Calculated properties

Task: estimate the GGA-PBEsol result for TiIn2 (I4/mmm) (remark: doubtful).
Answer: electronic DOS in a window of about ±0.2 eV centered on the Fermi energy 0.504 states/eV per atom

Q: What does PBE+D3(BJ) give for zinc-blende CdSe (F-43m) (+2.4% biaxial strain in the (001) plane)?
A: The atomic volume is 29 Å³/atom.
In the lab, unstrained CdSe (P63mc) shows a volume of 28.05 Å³/atom (diffraction).